First-principles data

Ta3Nb2Fe [Cmmm] (spins alternating (010) planes) was studied in r2SCAN, where its total magnetic moment per atom equals 0.00 Bohr magnetons per atom.
Ni2AgCu5 [C2/m] (+2% uniaxial strain along [001]) was studied in PBEsol, where its total magnetic moment per atom equals 0.00 Bohr magnetons per atom.
Within rVV10, C18H19Cl2FeN6O3S2 [Cc, no. 9] (remark: doubtful: the run may have ended in a false, metastable or unconverged electronic or spin state) is found to have a total magnetic moment per atom of 0.10 Bohr magnetons per atom.
Within HISS, C8H5NiS5 [P21, no. 4] (P = 6 GPa) is found to have a total magnetic moment per atom of 0.05 Bohr magnetons per atom.
V2Co2O7 [C2/c, no. 15] was studied in HSE06, where its total magnetic moment per atom equals 0.55 Bohr magnetons per atom.
Ag2CrSe2F [Pmmn] (spins alternating (010) planes) was studied in PBEsol, where its total magnetic moment per atom equals 0.00 Bohr magnetons per atom.
Within WC, CuAl2-type Sn2Fe is found to have a total magnetic moment per atom of 0.49 Bohr magnetons per atom.
AlAu2Mn [Pmmm, no. 47] was studied in PBEsol+SOC, where its total magnetic moment per atom equals 0.00 Bohr magnetons per atom. In experiments on AlAu2Mn (Fm-3m), the saturation moment per atom is 0.775 μB.
Within rVV10, C14H24N2NiO15P4 [C2/c, no. 15] (ε_biax = -1% in the (001) plane) is found to have a total magnetic moment per atom of 0.03 Bohr magnetons per atom.
Within LDA, NpAs [Fm-3m, no. 225] is found to have a total magnetic moment per atom of 1.85 Bohr magnetons per atom.
CaCoF6 [R-3m] (on the lattice of BaCoF6) was studied in PBEsol, where its total magnetic moment per atom equals 0.12 Bohr magnetons per atom.
TiMn2Se6 [P-3m1] (on the lattice of TiMn2S6) was studied in mBEEF, where its total magnetic moment per atom equals 0.63 Bohr magnetons per atom.
Fe6CAs2 [P-31m, no. 162] (P = 10 GPa) was studied in r2SCAN, where its total magnetic moment per atom equals 1.39 Bohr magnetons per atom.
Within LDA+U, FeCaSrGeO6 [F-43m, no. 216] is found to have a total magnetic moment per atom of 0.43 Bohr magnetons per atom.
Within LDA, BeFe2Si [P4/mmm] is found to have a total magnetic moment per atom of 0.21 Bohr magnetons per atom.
Fe3Mn [P4/mmm, no. 123] was studied in r2SCAN, where its total magnetic moment per atom equals 1.89 Bohr magnetons per atom.
SnMnNa2O4 [P2/m, no. 10] (FM spin arrangement) was studied in HSE06, where its total magnetic moment per atom equals 0.62 Bohr magnetons per atom.
PbMoF6 [P312] (+1.5% uniaxial strain along [0001]) was studied in PBEsol, where its total magnetic moment per atom equals 0.25 Bohr magnetons per atom.
Within r2SCAN, Mn2C [Pnnm, no. 58] (90° spiral magnetic order) is found to have a total magnetic moment per atom of 0.00 Bohr magnetons per atom.
Within PBEsol, NiCo [R-3m, no. 166] is found to have a total magnetic moment per atom of 1.12 Bohr magnetons per atom. As measured, NiCo (alloy, Fm-3m) has a saturation moment per atom of 1.235 μB (magnetic induction).
Co3PdNi4 [C2/m] (+2% biaxial strain in the (100) plane, other dimensions held) was studied in PBEsol, where its total magnetic moment per atom equals 1.02 Bohr magnetons per atom.
VNaCs2I6 [P-3m1, no. 164] was studied in MN15-L, where its total magnetic moment per atom equals 0.20 Bohr magnetons per atom.
Al9Cr2 [P21/c, no. 14] was studied in r2SCAN, where its total magnetic moment per atom equals 0.23 Bohr magnetons per atom.
Within PBEsol, CuAg2RuO4 [P2/m, no. 10] (fixed FeAg2CuO4 cell) is found to have a total magnetic moment per atom of 0.14 Bohr magnetons per atom.
Within HSE06, MnCr2ZrO8 [Cm, no. 8] (fixed TiCr2MnO8 cell) is found to have a total magnetic moment per atom of 0.58 Bohr magnetons per atom.
Within SOGGA, AlFeMn7Ta3 [P3m1, no. 156] is found to have a total magnetic moment per atom of 0.12 Bohr magnetons per atom.
Within r2SCAN, Pt2VSnSe8 [P2/m, no. 10] is found to have a total magnetic moment per atom of 0.10 Bohr magnetons per atom.
Within r2SCAN, W2NiLa2Sr2O12 [R-3m, no. 166] (P = 5 GPa) is found to have a total magnetic moment per atom of 0.11 Bohr magnetons per atom. Experimentally, W2NiLa2Sr2O12 (R-3) at ambient pressure has a saturation moment per atom of 0.1016 μB (powder, 2 K, SQUID saturation magnetization).
Within PBEsol, PdCoPt6Fe8 [P-1, no. 2] (P = 10 GPa) is found to have a total magnetic moment per atom of 1.60 Bohr magnetons per atom.
NiVLa2O6 [R-3, no. 148] (ε_biax = +0.5% in the (0001) plane) was studied in PBEsol (remark: not the ground state), where its total magnetic moment per atom equals 0.24 Bohr magnetons per atom.
Ni10Pd4CoFe [C2/m, no. 12] (+0.5% uniaxial strain parallel to [010]) was studied in r2SCAN, where its total magnetic moment per atom equals 0.83 Bohr magnetons per atom.
Within r2SCAN+rVV10, Co3CuAg4 [P3m1] is found to have a total magnetic moment per atom of 0.73 Bohr magnetons per atom.